Calculated properties

## LuSeF (#62)
DFT-r2SCAN results
net magnetic moment μ: 0.0 Bohr magnetons per atom

## potassium borofluoride (KBF4) (#114)
r2SCAN, of the electrons alone, at long wavelengths results
refractive index (RI): 1.327
birefringence Δn: 0.008
observed: KBF4 (Pnma): size of the birefringence = 0.001; KBF4 (avogadrite, Pnma): refractive index = 1.3 (at 589 nm)

## Sn2Li2Ge (#127)
DFT-r2SCAN results
calculated band gap: 0.0 eV

## Pa2BiO2 (#139)
DFT-r2SCAN results
heat of formation: -2.5 eV atom⁻¹

## Ca6Na2N3 (#166)
DFT-r2SCAN results
ρ: 1.90 g/cm3
signed distance to the hull of all other phases (positive above): 5 meV per atom
cohesive energy (E_coh): 3.37 eV atom⁻¹
D(E_F): 0.30 per eV per atom

## TlY(TeO3)2 (P21/c)
DFT-r2SCAN results
ρ: 6.01 g/cm3
signed distance to the hull of all other phases (positive above): 18 meV per atom
cohesive energy (E_coh): 4.58 eV atom⁻¹

## Li2AgSb (Fm-3m)
DFT-HSE06 results
calculated band gap: 0.0 eV

## TiSi2O6 (#96)
r2SCAN+rVV10 results
heat of formation: -3.1 eV atom⁻¹

## CdMgCa (#62)
DFT-r2SCAN results
ρ: 3.61 g/cm3
signed distance to the hull of all other phases (positive above): 11 meV per atom
cohesive energy (E_coh): 1.89 eV atom⁻¹
D(E_F): 0.58 per eV per atom

## MgAl2Cl6 (R-3)
r2SCAN+rVV10 results
heat of formation: -1.8 eV atom⁻¹

## LiCa2C3H (P4/mbm)
DFT-r2SCAN results
r2SCAN-calculated ε_inf: 6.23

## CrSI (#131)
r2SCAN+rVV10 results
ρ: 4.84 g/cm3
signed distance to the hull of all other phases (positive above): 45 meV per atom
cohesive energy (E_coh): 3.59 eV atom⁻¹

## thallium magnesium trichloride (TlMgCl3) (#62)
r2SCAN+rVV10 results
net magnetic moment μ: 0.0 Bohr magnetons per atom

## PdRhZr4 (#97)
r2SCAN, from the Fermi surface results
average plasma frequency: 3.14 eV

## BSeS (#41)
r2SCAN, of the electrons alone results
refractive index (RI): 2.836
birefringence Δn: 0.435

## Ru4MoTaB4 (#1)
PBE, from the Fermi surface results
average plasma frequency: 2.08 eV

## PbRh2Sr (#225)
DFT-r2SCAN results
net magnetic moment μ: 0.0 Bohr magnetons per atom

## AuSiP (R3m)
r2SCAN with spin-orbit coupling results
VBM spin splitting (r2SCAN): 16 meV
valence-band-edge Rashba constant calculated with r²SCAN: 0.24 eV Å
fraction of the valence-band-edge spin texture along a single axis (r2SCAN): 86 %
r2SCAN overall share of valence-band-edge spins along a single axis: 45 %
CB-edge spin splitting Δ_c from r2SCAN: 90 meV

## BaTeO3 (P21/m)
DFT-HSE06 results
calculated band gap: 3.9 eV
observed: band gap = 3.7 eV (powder, diffuse reflectance)

## Hg2Cs3F7 (#139)
DD-r2SCANH with spin-orbit coupling results
calculated band gap: 5.2 eV

## HgIn2Se4 (I-4)
r2SCAN with spin-orbit coupling results
signed inversion gap at the r2SCAN level (positive if normal, negative if inverted): 1.02 eV

## AuCu3-type ThSn3 (Pm-3m)
DFT-PBEsol results
ρ: 9.48 g/cm3
D(E_F): 0.73 per eV per atom
observed: density = 9.3 g/cm³ (L12, 298 K, X-ray powder diffraction)

## zirconium(III) chloride (ZrCl3) (#193)
DFT-PBE results
atomic volume: 34 Å³/atom
observed: ZrCl3 (C2/m): volume = 40.84 Å³/atom (diffraction)

## Au2Ra (#191)
isotropic Eliashberg theory in r2SCAN results
isotropic Eliashberg T_c (r2SCAN): 0.0 K